DFT results

Zr<sub>2</sub>MnFe<sub>3</sub> (space group No. 166) by r2SCAN, for its lowest face → γ<sub>s</sub> 2.26 J/m², WF 3.85 eV
SrTi<sub>7</sub>Co<sub>16</sub>Ge<sub>8</sub> (space group No. 225) by r2SCAN meta-GGA → atomic volume 12.6 Å3/atom
monoclinic BiCrO<sub>3</sub> by r2SCAN+rVV10 → calculated bandgap energy 1.52 eV [lab value: band gap = 2.7 eV (approximate value)]
Zr<sub>5</sub>TaN<sub>6</sub> (space group No. 12), (131) facet by r2SCAN meta-GGA → workfunction 2.30 eV
Ba3MgIr2O9 (space group P63/mmc) by GGA-PBEsol → shear modulus G 54 GPa, Young's modulus of elasticity 140 GPa
Sr<sub>4</sub>CaO<sub>5</sub> (space group No. 87), ion: H, by: interstitial, directions: 1 by a search for hops corrected in HSE06 (with a learned potential, which alone relaxed some or all structures) → HSE06-calculated migration energy E<sub>m</sub> of H_i along the easiest route 0.54 eV
SrIrIn2 (space group Cmcm), (010) surface, slab: large by the study of adsorption in HSE06+D4 (starting from r2SCAN's structures) → ΔE_N* (HSE06+D4) 0.74 eV, ΔE_O* (HSE06+D4) -0.71 eV, HSE06-D4 adsorption energy of N relative to that of O 1.45 eV
LaIn7Al24P32 (space group P-43m) by r2SCANh → calculated bandgap energy 2.49 eV
Ba4In2Te2Se5 (space group P4/mbm) by r2SCAN meta-GGA → calculated bandgap energy 2.24 eV
Cu<sub>6</sub>TaVS<sub>8</sub> (space group No. 115) by HSE06 hybrid DFT → atomic volume 21.0 Å3/atom
ZrCd7Sn8Sb8As8 (space group P1) by r2SCAN+rVV10 → K<sub>0</sub> 50 GPa
BaNiTeO6 (space group P312), (0001) surface, on: anion by r2SCAN+U → energy of adsorption E<sub>ad</sub> of H bound to an anion -2.09 eV
ErNiIn (space group P-62m) by r2SCAN meta-GGA → atomic volume 19.4 Å3/atom
YPd<sub>2</sub>Ga<sub>2</sub> (space group No. 129), non-spin-polarized by r2SCAN meta-GGA → calculated bandgap energy 0.00 eV
AlB2-type ZrB2 (space group P6/mmm), dilute Mo solute by r2SCAN meta-GGA → enthalpy of solution of Mo -0.64 eV, solution energy of Mo at the solubility limit 0.70 eV, volume change per Mo solute atom -5.4 Å^3
CdBe4Te5 (space group I-4) by r2SCAN+rVV10 → atomic volume 24.4 Å3/atom
HfFe<sub>6</sub>Ge<sub>6</sub> (space group No. 191), (0001) facet, sites: 1 by RPA, on RPBE's structures → CH<sub>3</sub> adsorption energy (RPA) 0.58 eV
ZrMnAs (space group No. 62), (101) facet by r2SCAN+rVV10 → surface energy per unit area 1.99 J/m²
tetragonal double perovskite Sr<sub>2</sub>CaWO<sub>6</sub> by r2SCAN meta-GGA → magnetization M 0.00 Bohr magnetons per atom
CsCl-type CsAu (space group No. 221) by r2SCAN meta-GGA → atomic volume 39.0 Å3/atom [lab value: volume = 38.71 Å³/atom (diffraction)]
cubic SrRuO<sub>3</sub> (space group No. 221) by r2SCAN meta-GGA → K<sub>0</sub> 184 GPa [lab value: SrRuO3 (orthorhombic perovskite, Pnma): bulk modulus = 192 GPa (powder, 300 K, high-pressure XRD equation of state)]
TiW2Re (space group F-43m), (110) surface by r2SCAN meta-GGA → surface energy per unit area 3.29 J/m²
wurtzite AlAs by RPBE (remark: +0.90 eV and +0.66 eV on other faces) → H adsorption energy (RPBE) 0.62 eV
LuPaTc<sub>2</sub> (space group No. 225) by r2SCAN meta-GGA → E<sub>form</sub> -0.26 eV per atom